Q: What does r2SCAN+rVV10 give for Rb2SrCeBr8 [No. 10]?
A: The theoretical bandgap energy is 0.78 eV.

Q: What does r2SCAN give for TbN [No. 225]?
A: The K0 is 171 GPa.
As measured, TbN (Fm-3m) has a bulk modulus of 176 GPa (high-pressure X-ray powder diffraction to 43 GPa).

Task: estimate the r2SCAN result for Ti4TaGe3 [No. 140].
Answer: average interband ε₂ between 800 and 2500 nm 33

Q: What does r2SCAN give for ScMgMo [No. 129]?
A: The EFG Vzz (Sc) is 0.83 ×10²¹ V/m², the ηQ(Sc) is 0.00, the Sc NQCC (absolute value) is 4.44 MHz, the highest Sc NQR frequency is 0.951 MHz, the EFG Vzz (Mg) is -0.01 ×10²¹ V/m² and the EFG Vzz (Mo) is 5.61 ×10²¹ V/m².